Hf1 Se8 Ta2 Zr1 in No. 10, +1.5% biaxial strain in the (001) plane by r²SCAN+D3(BJ) -> volume per atom 24.0 A^3/atom
Cu1 Ir1 in No. 123 by GGA-PBE -> volume per atom 13.4 A^3/atom
ZnSnN2 in Cm by DFT-LDA -> volume per atom 13.2 A^3/atom
Ag1 Cu1 Pt1 in No. 44, at 3 GPa by EAM (force field) -> volume per atom 13.9 A^3/atom
Na1 Nb1 O3 in No. 160 by GGA-PBE -> volume per atom 12.7 A^3/atom [expt.: Na1 Nb1 O3 (Pbcm): volume 11.88 Å³/atom (diffraction)]
stannite Cu₂CoSiS₄, at 10 GPa by MACE-MPA-0 (machine-learned potential) -> volume per atom 16.0 A^3/atom [expt.: Cu2CoSiS4 (I-42m) at ambient pressure: volume 17.87 Å³/atom (diffraction)]
Al1 In1 N6 Sc3 Y1 in No. 25, +0.8% uniaxial strain along [100] by GGA-PBEsol -> volume per atom 11.7 A^3/atom
Na4TeO5 in P-1, at 8 GPa by PET-OMat-S+D3(BJ) (machine-learned potential) -> volume per atom 11.0 A^3/atom [expt.: Na4TeO5 (P-1) at ambient pressure: volume 11.88 Å³/atom (diffraction)]
Mo1 O6 W1 in No. 38 by GGA-PBE -> volume per atom 14.5 A^3/atom
Ge1 Si1 in No. 51, +2.4% biaxial strain in the (100) plane by PW91 -> volume per atom 23.0 A^3/atom
Na2 Nb1 O6 Ta1 in No. 146, -0.5% uniaxial strain along [0001] by GGA-PBE -> volume per atom 12.2 A^3/atom
Hf2SnSiO8 in Cmm2 by GGA-PBE -> volume per atom 11.4 A^3/atom